Calculated properties

TM gives rhombohedral CaRhF₆ [R3̄m] a calculated electronic band gap of 0.0 eV.
r2SCAN gives CsTaAs2O8 [C2/m] (-1% biaxial strain in the (010) plane) a calculated electronic band gap of 3.6 eV.
HSE06 predicts that triclinic Hf₂Zr₇C₆ [P1] has a calculated electronic band gap of 0.0 eV.
HSE12s gives cubic Ag [Im3̄m] (+2.4% uniaxial strain parallel to [001]) a calculated electronic band gap of 0.0 eV. Measurements on unstrained Ag (Fm-3m) find a band gap of 0 eV (a metal, no gap).
r2SCAN gives triclinic Ge₄RuP₄ [P1] (-1.5% uniaxial strain parallel to [100]) a calculated electronic band gap of 1.3 eV.
HSE06+D3(BJ) predicts that trigonal Pt₅Se₆Te₄ [P3̄m1] (-0.75% uniaxial strain parallel to [11̄00]) has a calculated electronic band gap of 0.0 eV.
PBEsol+D3 predicts that monoclinic Se₂I [C2/m] has a calculated electronic band gap of 0.0 eV.
r²SCANh predicts that orthorhombic Cs₂Na₂HfS₄ [C222] has a calculated electronic band gap of 4.1 eV.
HSE06 gives orthorhombic MgZn₅SiO₈ [Immm] (using the Zn₅CdSiO₈ cell parameters) a calculated electronic band gap of 3.1 eV.
PBEsol gives orthorhombic perovskite MgTiO3 [Pnma] a calculated electronic band gap of 2.5 eV. When MgTiO3 (R-3) is measured, the band gap is 3.7 eV (298 K).
HSE06 gives LiZnCdGaSe4 [I-4] a calculated electronic band gap of 2.5 eV.
HSE12s gives cubic Li₂RhGa [F4̄3m] (under biaxial strain of -2.4% in the (001) plane) a calculated electronic band gap of 0.0 eV.
r²SCAN+D3(BJ) gives triclinic C₁₈H₁₆Cl₂N₄Pd [P1̄] (under 1 GPa) a calculated electronic band gap of 2.8 eV.
LDA gives tetragonal Nb₇Mo [P4/mmm] a calculated electronic band gap of 0.0 eV.
PBEsol gives Li2CdGeSe3Te [Cm] a calculated electronic band gap of 1.0 eV.
r2SCAN predicts that Ga7P2Bi2Sb3 [R3m] (at 8 GPa) has a calculated electronic band gap of 0.0 eV.
rVV10 gives monoclinic C₆H₂F₄O₂ [P2₁/c] a calculated electronic band gap of 2.7 eV.
HISS gives cubic Ba₄Fe [Pm3̄m] a calculated electronic band gap of 0.0 eV.
PBEsol predicts that triclinic SrAg₂GeS₂Se₂ [P1] (under biaxial strain of -2% in the (010) plane) (remark: doubtful: the gap is so narrow that the bands may be crossed or inverted) has a calculated electronic band gap of 0.1 eV.
HSE06 predicts that tetragonal SrMoNO₂ [P4/mmm] has a calculated electronic band gap of 0.0 eV.
HSE06 predicts that tetragonal ScZrRuIn [P4mm] has a calculated electronic band gap of 0.0 eV.
PBEsol predicts that orthorhombic Nb₂TiN₃ [Immm] (under biaxial strain of -1.5% in the (100) plane) has a calculated electronic band gap of 0.0 eV.
evGW0@r²SCAN predicts that TeAsI [P3m1] has a calculated electronic band gap of 1.6 eV.
HSE06 predicts that trigonal Sn₂In₂Te₅ [P3̄m1] (P3̄m1 atomic arrangement with 0% mixed pairs) has a calculated electronic band gap of 0.0 eV.
PBEsol predicts that monoclinic Sr₂ZrIrO₆ [C2/m] has a calculated electronic band gap of 0.0 eV.
SOGGA gives rhombohedral Al₄C₃ (shear strain of +1.12% between the [0001] and [112̄0] directions) a calculated electronic band gap of 1.1 eV. Experimentally, unstrained Al4C3 (R-3m) has a band gap of 3.0 eV (approximate value).
MS-B86bl gives ZrPt4S7Se3 [P3m1] (+1.6% biaxial strain in the (0001) plane) a calculated electronic band gap of 0.0 eV.
DD-r²SCANH predicts that monoclinic Sr₂GeS₃ [C2/c] (using the Sr₂SnS₃ cell parameters) has a calculated electronic band gap of 3.7 eV.
r²SCAN+SOC gives tetragonal HfZr₂In [P4/mmm] a calculated electronic band gap of 0.0 eV.
WC gives RbMgBiCl6 [P312] (at 4.5 GPa) a calculated electronic band gap of 3.9 eV.
r2SCAN predicts that Rb2LaReN4 [I-4] (at 1 GPa) has a calculated electronic band gap of 2.2 eV.
HSE06 predicts that orthorhombic Y₂Au₃Si [Pmm2] has a calculated electronic band gap of 0.0 eV.